Calculated properties

Calculations on Re3TaTi [No. 42] with PBEsol+DMFT yield a computed VBM–CBM gap of 0.00 eV.
Calculations on a 2D slab of BiGeScTe4 with GW (G0W0 from PBEsol) yield a computed VBM–CBM gap of 1.41 eV.
Calculations on HgSeTe2Zn2 [No. 156] with DFT (PBEsol) yield a mean atomic volume of 28.2 Å3/atom.
Calculations on AuB4Hf [No. 191] with DFT-LDA yield a density of states within about 0.2 eV of the Fermi energy of 0.320 states/eV per atom.
Calculations on MgO (magnesium oxide) [No. 156] (lattice parameters set to ZnO values) with r2SCAN meta-GGA yield a lowest photon energy hν with α ≥ 10 μm⁻¹ of 4.981 eV, a reflectance at 589 nm of 6.457 %, a n at 589 nm of 1.681, an extinction coefficient κ (λ = 589 nm) of 0.000, a n at 193 nm of 1.871 and an extinction coefficient κ (λ = 193 nm) of 0.312. As measured, unstrained MgO (Fm-3m) has a refractive index of 1.74 (mean index).
Calculations on MoRh6Sn [P4/mmm] (-1% biaxial strain in the (001) plane) with r2SCAN meta-GGA yield a density of states within about 0.2 eV of the Fermi energy of 0.574 states/eV per atom, an E_strain of 3.943 meV/atom and a mean biaxial stress (tension positive) of -4.255 GPa.
Calculations on O8SiZr3 [No. 121] with vdW-DF2 (remark: doubtful) yield an effective mass of electrons of 3.25 m0.
With r2SCAN meta-GGA, we obtain for BeCd5Te6 [No. 156] a mean atomic volume of 33.2 Å3/atom.
With r2SCAN meta-GGA, we obtain for Cu2MgO4Zn [No. 25] (Pmm2 configuration, 100% heteroatomic pairs) an a of 3.743 Å, a unit-cell parameter b of 4.051 Å, a unit cell dimension c of 5.697 Å, a density ρ of 5.396 g/cm3 and an average nearest-neighbor distance of 1.978 Å.
With BEEF-vdW, we obtain for Cd5Hg3S7Se [No. 156] a hole conductivity effective mass (directional harmonic mean) of 0.185 m0.
Calculations on In2Ga3As3Sb2 [R3m] with r2SCAN meta-GGA yield an E_form of -0.29 eV per atom.
With MACE-MPA-0 (machine-learned potential), we obtain for BiNdO2Te [No. 11] an E_form of -1.99 eV per atom.
With DFT (PBEsol), we obtain for Ag4MoTe4 [No. 121] a net magnetic moment μ of 0.22 μB/atom.
With GFN1-xTB (tight binding), we obtain for WSe2 (tungsten diselenide) [No. 187] (under 1 GPa pressure) a hole conductivity effective mass (directional harmonic mean) of 0.817 m0. When WSe2 (1H monolayer, P63/mmc) is measured, the hole mass is 0.4 m_e (monolayer, doped, scanning SET compressibility).
With r2SCAN meta-GGA, we obtain for Mo3Al4 [I4/mmm] (on the lattice of Cr3Al4) a density of states within about 0.2 eV of the Fermi energy of 0.582 states/eV per atom.
Calculations on OZr2 [No. 164] with DFT-LDA yield a density of states within about 0.2 eV of the Fermi energy of 0.334 states/eV per atom and a mean Fermi speed of 4.528 10⁵ m/s.
Calculations on Ga4SSe3 [No. 8] (Cm configuration, 50% heteroatomic pairs) with PET-OMat-S+D3(BJ) (machine-learned potential) yield an E_form of -0.60 eV per atom.
Calculations on AsRuS [No. 4] with HSE06 hybrid DFT yield a computed smallest direct gap of 2.140 eV and a hole conductivity effective mass (directional harmonic mean) of 1.121 m0.
Calculations on AuNi9Sn2 [No. 123] (lattice parameters set to Ni9InSn2 values) with r2SCAN meta-GGA yield a density of states within about 0.4 eV of the Fermi energy of 0.938 states/eV per atom, a spin polarization around the Fermi energy of -45.67 % and a largest local magnetic moment (spin contribution) of 0.649 μB.
With r2SCAN meta-GGA, we obtain for CdN3SbZn [No. 8] a density ρ of 6.541 g/cm3, an average nearest-neighbor distance of 2.030 Å, an a of 5.988 Å, a unit-cell parameter b of 10.38 Å, a unit cell dimension c of 11.16 Å and an interaxial angle β in the conventional cell of 90.29 deg.
Calculations on PTeU [No. 129] with WC yield a net magnetic moment μ of 0.54 μB/atom. In experiments on PTeU (I4/mmm), the saturation moment per atom is 0.4567 μB (5 K, spontaneous moment from easy-axis magnetisation).
Calculations on Br4In2Sn [No. 12] with PET-OMat-S (machine-learned potential) yield an E_form of -0.85 eV per atom.
With HSE06 hybrid DFT, we obtain for Cl6HfRu [No. 162] a computed VBM–CBM gap of 3.12 eV.
With r2SCAN meta-GGA, we obtain for Fe3Ni7 [No. 12] (biaxial ε_∥ = +1.5%, (001) plane) a net magnetic moment μ of 1.43 μB/atom. When unstrained Fe0.3Ni0.7 (alloy, Fm-3m) is measured, the saturation moment per atom is 1.26 μB (magnetisation).